Simulation summary

triclinic C$_{14}$H$_{13}$BrN$_{2}$O$_{2}$S (P-1) was studied in r2SCAN+rVV10, where its ΔE$_{hull}$ equals 293 meV/atom, its cohesive energy equals 4.88 eV/atom and its theoretical density equals 1.72 g/cm^3.

Within r2SCAN+rVV10, tetradymite (Bi$_{14}$Te$_{13}$S$_{8}$) (R-3) is found to have an elastic shear modulus of 17.7 GPa, an elastic modulus (E) of 44.3 GPa, a ν of 0.25, a theoretical density of 7.23 g/cm^3, a hydrostatic bulk modulus of 26.4 GPa and a universal anisotropy of 1.9.

monoclinic Ca$_{2}$RhAs$_{2}$ (C2/m) was studied in r²SCAN, where its computed VBM–CBM gap equals 0.00 eV.

Within r2SCAN+rVV10, trigonal Rb$_{2}$GdYSe$_{4}$ (P-3m1) is found to have a minimum Y–Se interatomic distance of 2.89 angstrom, a minimum Gd–Se interatomic distance of 2.90 angstrom and a minimum Rb–Se interatomic distance of 3.41 angstrom.

monoclinic Li$_{2}$TlCrF$_{6}$ (C2/c) was studied in r2SCAN+U, where its N$_{V}$ (300 K) equals 3e+20 cm⁻³, its energy separation to the next valence band of the same spin equals 0.00 eV and its energy offset to the valence-band maximum of the other spin channel equals 1.00 eV.

Within r²SCAN, triclinic K$_{2}$NaV$_{5}$O$_{14}$·5H$_{2}$O (P-1) is found to have an average volume per atom of 11.4 A^3/atom. Experiment gives it a volume of 11.23 Å³/atom (293 K, diffraction).

Within r²SCAN, orthorhombic Ag$_{2}$ZnAl (Imm2) is found to have a computed VBM–CBM gap of 0.00 eV.

Within r²SCAN, tetragonal La$_{2}$Pt$_{4}$Ga$_{3}$P (P-4m2) is found to have a density of states at the Fermi energy including spin-orbit interaction of 0.56 per eV per atom.

Within HSE, monoclinic Rb$_{3}$CeNp$_{2}$S$_{6}$ (C2/m) is found to have a computed VBM–CBM gap of 1.58 eV.

Within r2SCAN+rVV10, monoclinic Li$_{2}$CaGeBr$_{6}$ (C2/c) is found to have a formation energy of -1.52 eV/atom.

orthorhombic LiBaHoTe$_{3}$ (Cmcm) was studied in r2SCAN+rVV10, where its minimum Li–Te interatomic distance equals 2.71 angstrom, its minimum Ho–Te interatomic distance equals 3.04 angstrom and its minimum Ba–Te interatomic distance equals 3.46 angstrom.

Within r2SCAN+SOC, monoclinic rubidium trifluoromethoxide (P2$_{1}$/c) is found to have a valence-band spin-splitting energy of 0.00 meV, a valence-band spin-splitting strength α$_{v}$ of 0.00 eV Å, a conduction-band spin splitting of 0.00 meV and a spin-splitting parameter α of the conduction band of 0.00 eV Å.

Within r²SCAN, hexagonal Zr$_{5}$Si$_{4}$ (P6$_{3}$/mcm) is found to have an average volume per atom of 18.4 A^3/atom.

orthorhombic Sr$_{8}$In$_{2}$Sn (Immm) was studied in r²SCAN, where its N_4d(E$_{F}$) of Sr in states/(eV·Sr atom) equals 0.35, its N_5s(E$_{F}$) of In in states/(eV·In atom) equals 0.010, its N_5p(E$_{F}$) of In in states/(eV·In atom) equals 0.14, its N_5s(E$_{F}$) of Sn in states/(eV·Sn atom) equals 0.005 and its N_5p(E$_{F}$) of Sn in states/(eV·Sn atom) equals 0.079.

Pb2O(OH)I (C2/m) was studied in r2SCAN+SOC, where its valence-band spin-splitting energy equals 0.00 meV, its valence-band spin-splitting strength α$_{v}$ equals 0.00 eV Å, its conduction-band spin splitting equals 0.00 meV and its spin-splitting parameter α of the conduction band equals 0.00 eV Å.

Within r2SCAN+rVV10, monoclinic ZnSbO$_{2}$Br (P2$_{1}$/m) is found to have a Zn 3d orbital occupancy per atom of 10, a centroid of the occupied Zn 3d PDOS (E$_{VBM}$ = 0) of -5.75 eV, a Sb 5s orbital occupancy per atom of 1.6, a centroid of the occupied Sb 5s PDOS (E$_{VBM}$ = 0) of -6.66 eV, a Sb 5p orbital occupancy per atom of 1.5 and a centroid of the occupied Sb 5p PDOS (E$_{VBM}$ = 0) of -4.20 eV.

hexagonal Au$_{2}$NbVS$_{4}$ (P-6m2) was studied in r²SCAN, where its magnetic moment equals 0.00 μB/atom.

monoclinic Sc$_{6}$Ge$_{2}$SeS$_{3}$ (C2/m) was studied in r²SCAN, where its unscreened Drude plasma energy equals 3.80 eV, its smallest principal value of unscreened ħω_p equals 3.38 eV, its energy of the lowest-lying plasmon equals 18.05 eV, its α$_{s}$ (opaque sample) equals 57 %, its daylight transmittance of a 10 nm film equals 38 % and its spectral width of the indefinite-permittivity range equals 0.00 eV.

monoclinic C$_{10}$H$_{11}$CrNO$_{2}$ (P2$_{1}$/m) was studied in r2SCAN+rVV10, where its average N Bader charge equals -1.38 e, its average H Bader charge equals 0.07 e, its average Cr Bader charge equals 1.26 e, its average C Bader charge equals 0.18 e and its average O Bader charge equals -1.25 e.

monoclinic Co$_{2}$Ni$_{6}$Pt (C2/m) was studied in r²SCAN, where its bulk modulus K equals 222 GPa.

triclinic Mg$_{4}$FeO$_{5}$ (P-1) was studied in r2SCAN+U, where its electron DOS effective mass equals 2.6 mₑ, its N$_{C}$ (300 K) equals 1.1e+20 cm⁻³, its E(next same-spin CB) − E(lowest CB) equals 0.01 eV, its effective mass of a hole (m*$_{h}$) equals 18 mₑ, its density-of-states mass m$_{d}$* for holes equals 18 mₑ and its N$_{V}$ (300 K) equals 1.8e+21 cm⁻³.

Within r2SCAN+rVV10, MgCl2·10H2O (C2/m) is found to have an average volume per atom of 8.3 A^3/atom.

Within r²SCAN, cubic Cu$_{6}$MgO$_{8}$ (Fm-3m) is found to have an average spin moment per Cu atom including induced moments of 0.53 μB.

orthorhombic V$_{2}$Zn (Fmmm) was studied in r²SCAN, where its V$_{zz}$ at the V nucleus equals 2.38 ×10²¹ V/m², its asymmetry parameter of the electric field gradient at V equals 0.86, its modulus of the vanadium nuclear quadrupole coupling e²Qq/h equals 3.00 MHz, its max. NQR freq. (V) equals 0.590 MHz, its V$_{zz}$ at the Zn nucleus equals -5.25 ×10²¹ V/m² and its asymmetry parameter of the electric field gradient at Zn equals 0.75.